Calculated properties

SrNi12B6 (R-3m) / r2SCAN / cell volume per atom 10.1 Å^3/atom [measured: volume = 10.42 Å³/atom (diffraction)]
Mo4Nb3W2 (P-3m1, No. 164) / r2SCAN / cell volume per atom 16.4 Å^3/atom
Ba4KNb4O24Rb3Ti4 (R3m, No. 160) / r2SCAN / largest e33 over all crystal orientations 6.05 C/m² / highest longitudinal piezoelectric g constant 157.2 mV m/N / hydrostatic piezoelectric charge coefficient 24.0 pC/N / largest squared coupling factor of the longitudinal thickness mode 53.1 % / minimum principal piezoelectric strain coefficient for a field along the polar axis 5.9 pC/N / largest squared coupling factor of the thickness-shear mode 94.5 %
InTe6Y3 (R3, No. 146) / r2SCAN / modulus of rigidity (G) 15 GPa / Young's modulus E 42 GPa